First-principles data

compound, space group, case, functional, remark, result, measured
NiAs-type chromium antimonide, P6₃/mmc, -, DFT (PBEsol), -, formation energy 0.15 eV per atom, "formation enthalpy -6 kJ/mol (give or take 0.028, at 298 K, by direct synthesis calorimetry)"
IrPdSi₄Ti₂, Pm, "neutral Ti antisite on the Ir site, 32-site supercell", DFT (r2SCAN), -, density of states within about 0.4 eV of the Fermi level 0.442 states/eV per atom, -
Hf₂O₈TiZr, I4̄, -, BLYP, -, volume 11.6 Å³ per atom, -
magnesium telluride (MgTe), Fm3̄m, "(001) face, 17.9 Å slab", PBE+D3, -, electron affinity 4.33 eV, -
Ga₆TaY(100) surface, I4mm, 6.0 Å slab, DFT (PBE), -, surface energy 1.12 J/m², -
L12 Pt₃V(111) surface, -, 6.7 Å slab, DFT (PBEsol), -, density of states within about 0.2 eV of the Fermi level 1.218 states/eV per atom; spin polarisation near the Fermi level 47.44 %; largest spin moment on one atom 1.191 μB, -
AuCuSn2, P-6m2, "neutral Cu-on-Sn antisite (next to 3 Au and 3 Cu), 32-atom cell, from the pure elements", DFT (PBEsol), doubtful: it includes the strain energy of another functional's geometry, formation energy 1.45 eV, -
L12 Co₃Ta, Pm3̄m, -, DFT (PBEsol), -, density of states within about 0.2 eV of the Fermi level 0.956 states/eV per atom; mean Fermi velocity 2.623 10⁵ m/s, -
AsCdIZn, R3m, -, DFT (PBE), -, calculated widest gap near the Fermi level 0.541 eV; calculated gap between filled and empty levels 0.000 eV, -
Mo₂SSe₃, P3m1, "neutral interstitial S, 24-site supercell", HSE06@PBE, -, calculated widest gap near the Fermi level 0.889 eV; calculated gap between filled and empty levels 0.889 eV, -
SSeZr, P3m1, "nanosheet, 5L", DFT-LDA, doubtful, ionization energy 5.97 eV, -
Ba2YNbO6, Fm-3m, "(110) surface, 9.0 Å film", LAK, doubtful: it includes the strain energy of another functional's geometry, surface energy 1.47 J/m², -
Al₂Ga₂InN₆Y, Cm, -, SevenNet-0 (machine-learned potential), -, formation energy -0.75 eV per atom, -
AlAs₂Ga₂P, Imm2, -, PBEsol+D3, -, volume 21.8 Å³ per atom, -
zinc(II) oxide (ZnO), -, "(101̄0) slab, ca. 11 Å thick, outermost zinc exchanged for magnesium", HSE06@PBE, -, calculated band gap 2.82 eV, -
RuCuAl4, I422, -, DFT (PBE), without LO-TO splitting, highest zone-center phonon 355 cm⁻¹, -
rutile SnO2, P42/mnm, "(100) surface, 9.5 Å film", DFT (PBEsol), -, surface energy 1.29 J/m², -
AlCoCu(100) surface, I4mm, 7.2 Å slab, DFT (PBEsol), doubtful: it includes the strain energy of another functional's geometry, surface energy 2.41 J/m², -
Fe₂Ni₃Pt(110) surface, P4/mmm, 3.6 Å slab, WC, -, magnetic moment 1.42 μB per atom, -
CsAsSe2, P21/c, "neutral Se vacancy (site 4 of 4), 32-atom cell, from the pure elements", PBEsol+D3, doubtful: it includes the strain energy of another functional's geometry, formation energy 1.24 eV, -
Ba₂O₆SnTi, Fm3̄m, "Bi atom occupying a Ti lattice site, substituted fraction x = 1/4", DFT (PBE), doubtful, net spin moment of the cell 0.926 μB; largest spin moment on one atom 0.374 μB, -
Cs₂FI(100) surface, P4/mbm, 4.4 Å slab, DFT (PBEsol), -, ionization energy 3.62 eV, -
CdPbSeTe, R3m, "neutral Te vacancy defect, relative to the pure elements, supercell of 28 atoms", PET-OMat-S (machine-learned potential), -, formation energy 1.31 eV, -
barium peroxide (BaO₂), Pnma, "F atom occupying an O lattice site (site 2 of 2), substituted fraction x = 1/16", DFT (r2SCAN), -, net spin moment of the cell 1 μB; largest spin moment on one atom 0.282 μB, -